Computed values

Compound, Space group, Theory, Remark, Formation energy per atom [eV atom⁻¹], experimental value
Ge₃C, R3m, r2SCAN, -, 0.56, -
AgAuS, P2₁/m, r²SCAN+rVV10, -, -0.09, -
Rb₂Ag₂SeTe, P6̄m2, HSE06, -, -0.77, -
Hf₃ZrC₂N₂, P6̄m2, r²SCAN+rVV10, -, -1.49, -
LaRu₂Zn₂C, P4/mmm, LDA, doubtful: it includes the strain energy of another functional's geometry, -0.27, -
RhAg₂, I4/mmm, PBEsol, -, 0.23, -
Ca₂AlO₄, I4/mmm, SevenNet-0 (machine-learned potential), -, -2.75, -
LaAu₂ZnGa₂, P3̄m1, SevenNet-0 (machine-learned potential), -, -0.58, -
HfPd, Pmma, vdW-DF-cx, -, -0.64, HfPd (Cmcm): formation enthalpy -134.8 kJ/mol (high-temperature mixing calorimetry at 1400 K)
V₂Ru, P3̄m1, LDA, doubtful: it includes the strain energy of another functional's geometry, -0.28, -
W3Mo, Cmmm, PBEsol, -, 0.00, -
TiMoPd, P4/nmm, optB88-vdW, doubtful: it includes the strain energy of another functional's geometry, -0.43, -
RbK₂NaI₄, P2/m, rev-vdW-DF2, -, -1.72, -
Ti4NbV3Si4, I-42m, SevenNet-l3i5 (machine-learned potential), -, -0.64, -
Mg₄S₃O₅, R3, r²SCAN+D3(BJ)-ATM, -, -1.61, -
MoIr₂Al, P4/mmm, PBEsol, -, -0.63, -